Computed values

acetic acid (C₂H₄O₂) [No. 33] by PBEsol+D3(BJ) => computed direct band gap 5.051 eV
As1 Sb1 Se1 Te2 [No. 160] by HSE06+D3(BJ) => computed direct band gap 0.303 eV
C₄H₃N₃ [No. 7], +4.5% uniaxial strain along [001] by DD-r2SCANH => computed direct band gap 7.588 eV
SiN (silicon mononitride) [No. 58] by evGW0@r2SCAN => computed direct band gap 3.964 eV
Bi7 S12 Sb1 [No. 6] by HSE06+D3(BJ) => computed direct band gap 2.002 eV
titanium platinum nickel silicide (Ti₂PtNiSi₂) [No. 160] by HSE => computed direct band gap 1.796 eV, median photon energy of the optical transitions 3.498 eV
Pb3Ti2SnO9 [Cm], -1.5% uniaxial strain along [001] by revTPSS => computed direct band gap 2.659 eV
C₈H₆N₂O₂Se₄ [No. 2], on the lattice of C8H6N2O2S4 by BEEF-vdW => computed direct band gap 0.838 eV
CSe2 [P42/mnm], at 1.5 GPa by rVV10 => computed direct band gap 1.658 eV
indium gallium phosphide (InGa₅P₆) [No. 25], +0.75% shear strain between [100] and [010] by r²SCAN => computed direct band gap 1.775 eV
Bi1 Cl1 H2 I3 Sc1 [No. 156] by HSE06+D3 => computed direct band gap 1.660 eV
orthorhombic antimony trisulfide, +1.5% uniaxial strain along [001] by sX-LDA => computed direct band gap 1.636 eV; vs experiment: unstrained Sb2S3 (Pnma): smallest direct gap 1.72 eV (single crystal, direct, optical absorption)
C40 chromium disilicide, -1% uniaxial strain along [11-20] by HSE => computed direct band gap 1.663 eV, elastic strain energy 1.673 meV/atom, tension-positive uniaxial stress -4.540 GPa; vs experiment: unstrained CrSi2 (P6222): smallest direct gap 0.67 eV (optical absorption)
CH₇Ga₃O [No. 2], at 1.5 GPa by rMGGAC => computed direct band gap 2.985 eV
C9H8INO2S [P-1], at 3 GPa by HSE06+D3(BJ) => computed direct band gap 3.721 eV
LiYbO₂ (lithium ytterbium oxide) [No. 141] by B1WC (remark: 4f levels left out) => computed direct band gap 6.013 eV
Cu1 N2 P1 [No. 122], +0.8% biaxial strain in the (100) plane by DD-PBE0 => computed direct band gap 3.553 eV
Al2 Be1 N4 Si1 [No. 121] by GGA-PBEsol => computed direct band gap 3.271 eV
Al3 O14 Sb1 Si2 Sr3 [No. 150], +0.75% biaxial strain in the (0001) plane by HSE => computed direct band gap 6.005 eV, elastic strain energy 0.901 meV/atom, average in-plane stress (tensile positive) 1.380 GPa
tungsten aluminum oxide (WAlO₄) [No. 12], +3% biaxial strain in the (100) plane by DFT-LDA => computed direct band gap 1.053 eV
Ag2 Hf1 O6 Te1 [No. 225] by r²SCAN => computed direct band gap 2.631 eV
La-Cu-Bi compound La₃Cu₃Bi₄ [No. 220], +2% uniaxial strain along [110] by r²SCAN => computed direct band gap 0.432 eV
Pb7SSe5Te [R3m] by HSE => computed direct band gap 0.826 eV
C2 Si1 Ti1 [No. 115] by HISS => computed direct band gap 2.252 eV
beta-Li3TaO4 [C2/c], -3% uniaxial strain along [100] by HSE => computed direct band gap 6.306 eV, elastic strain energy 2.630 meV/atom, tension-positive uniaxial stress -2.766 GPa; vs experiment: unstrained Li3TaO4 (C2/c): smallest direct gap 4.85 eV (diffuse reflectance)
SrS₃ (strontium trisulfide) [No. 41], +2.4% biaxial strain in the (001) plane by DFT-LDA => computed direct band gap 0.928 eV
Cu2 Lu2 Pb1 S6 Sr1 [No. 38], +1.5% uniaxial strain along [100] by HISS => computed direct band gap 3.119 eV, hole effective mass m_h* harmonically averaged over directions 1.342 m₀
strontium titanium vanadium oxide (SrTiV₂O₈) [No. 164], +3.6% biaxial strain in the (11-20) plane, other dimensions held by HSE => computed direct band gap 3.709 eV, elastic strain energy 18.04 meV/atom, average in-plane stress (tensile positive) 5.365 GPa
ordered Ti₀.₂₅Zr₀.₇₅SSe [No. 156], -1% uniaxial strain along [1-100] by HSE06+D3 => computed direct band gap 0.936 eV, elastic strain energy 1.005 meV/atom, tension-positive uniaxial stress -1.239 GPa
Hf1 S2 Se4 Sn2 [No. 8], +2.4% uniaxial strain along [010] by optPBE-vdW => computed direct band gap 0.814 eV
Cs₂UO₄ (cesium uranate) [No. 139] by HSE => computed direct band gap 3.841 eV
ilmenite zinc metastannate, -3% uniaxial strain along [0001] by mBJ => computed direct band gap 3.388 eV; vs experiment: unstrained ZnSnO3 (R-3): optical gap 3.7 eV (at an unstated temperature, by optical absorption)